DFT results

Crystal & Space group & System & Method & Remark & Result & expt. \\
\hline
PdAl2O4 (palladium aluminate) & I-42d & - & r²SCAN & - & enthalpy of formation -2.35 eV/atom & - \\
orthorhombic CuO2Sr & - & - & r2SCAN+U & without scattering by spins & a-axis lattice thermal conductivity κ_lat at 300 K (r2SCAN+U, phonon BTE) 5.24 W m-1 K-1; κ_lat,b (300 K, BTE, r²SCAN+U) 6.38 W m-1 K-1; κ_L along c at 300 K (r2SCAN+U, phonon BTE) 11.25 W m-1 K-1; largest eigenvalue of κ_lat (r2SCAN+U, phonon BTE, T = 300 K) 11.25 W m-1 K-1; orientation-averaged κ_ph at 300 K with all elements monoisotopic (Boltzmann transport, r2SCAN with a Hubbard U correction) 7.65 W m-1 K-1 & - \\
FeGeSi & Cmce & - & HSE & - & computed direct gap E_g^dir 1.28 eV & - \\
monoclinic titanium(II) oxide & - & - & GGA-PBEsol & - & mean atomic volume 10.4 Å3/atom & volume = 10.80 Å³/atom (diffraction) \\
chalcopyrite zinc tin diarsenide & - & (001) surface plane & r²SCAN & - & surface energy per unit area 0.74 J m⁻² & - \\
ordered Hg0.2Cd0.8O & I4/m & - & r²SCAN & - & enthalpy of formation -1.05 eV/atom & - \\
Al2HgTe4 & Pc & - & DD-r2SCANH with spin-orbit coupling & - & computed energy gap 1.93 eV & - \\
CaHf8Li3N16Zr4 & I4/mmm & - & r²SCAN & - & spectral width of the transparent region above the lowest plasmon frequency 0.20 eV; spectral width of the hyperbolic region 0.00 eV; chroma C* 13; CIE L* 39; color coordinate a* -4; b* value -12 & - \\
La2MgO4 & Pbam & (201) surface plane & r²SCAN & - & surface energy per unit area 0.64 J m⁻² & - \\
hexagonal tantalum diboride & - & - & G0W0 from r2SCAN & - & τ_e at 2 eV (G₀W₀) 9.4 fs; λ_IMFP of electrons at an energy of 2 eV (G0W0) 9.0 nm; λ_IMFP of electrons at an energy of 5 eV (G0W0) 2.1 nm; hot-hole lifetime at 2 eV (G0W0) 13.0 fs; hole λ_inel (2 eV, G₀W₀) 11.6 nm & - \\
CsHfKO3 & Pnma & temperature: 300 & Boltzmann equation in PET-MAD, on a structure that the potential relaxed and DFT didn't & - & relative weight of the Wigner coherence term in κ_lat at 300 K (BTE with an ML interatomic potential) 12.00 %; Γ_4ph/Γ_total of heat-carrying modes (300 K, BTE, ML potential) 12.0 %; Λ at κ_cum/κ_L = 0.5 (MLP-based phonon BTE, 300 K) 7.7 nm; BTE-calculated a-axis lattice thermal conductivity κ_L at T = 300 K using a machine learning potential (MLP) 1.04 W m-1 K-1; lattice thermal conductivity κ_b at 300 K from BTE calculations with an ML potential 1.14 W m-1 K-1; κ_ph ∥ c (300 K, BTE, ML potential) 2.87 W m-1 K-1 & - \\
ZrCdTl6 & P4/mmm & (001) surface & r²SCAN & - & work function φ 3.58 eV & - \\
BaReIrB2 & I-4m2 & - & r²SCAN & - & enthalpy of formation -0.34 eV/atom & - \\
Al2Ir3Mn & P-3m1 & - & r2SCAN, with independent particles & - & imaginary part of the film's refractive index at 193 nm 1.82; index of refraction of the film at 193 nm 2.09; thickness for OD 3 at 193 nm 58 nm & - \\
SnTe3Zr & P21/m & (001) surface plane & r²SCAN & - & surface energy per unit area 0.03 J m⁻² & - \\
B8C3MoNb6 & P-3m1 & - & anisotropic Eliashberg theory in r2SCAN & - & anisotropic Eliashberg T_c (r2SCAN) 8.6 K & - \\
F5K2Ni & P4/mmm & - & r2SCAN+U & - & largest local moment 0.91 μB; spontaneous magnetization 0.00 T; E(lowest non-FM order) − E(FM) -81 meV per magnetic atom & - \\
Sr2BiI & R-3m & - & r2SCAN+rVV10 & - & shear modulus 15 GPa; E 37 GPa & - \\
Cu4ZnTa2SbO12 & P1 & - & r2SCAN+U & - & computed energy gap 1.04 eV & - \\
Cs3KO4Sn & P21/c & - & HSE & - & computed energy gap 4.03 eV & - \\
TiMo3N4 & P-6m2 & - & HSE & - & enthalpy of formation -0.74 eV/atom & - \\
Ni3O14Y4Zr & R-3m & (10-17) surface plane, NSP calculation & r2SCAN+U & may be polar & surface energy per unit area 1.48 J m⁻² & - \\
Al3CuSrZn & P-6m2 & - & r²SCAN & - & room-temperature resistivity 11.0 μΩ-cm & - \\
Hf2O3Zr & P-62m & temperature: 300 & HSE & - & HSE06-BTE ratio of four-phonon to total scattering for heat-conducting modes at T = 300 K 2.4 %; phonon MFP at 50% of cumulative κ_L at 300 K from the HSE06 Boltzmann transport equation 93.1 nm & - \\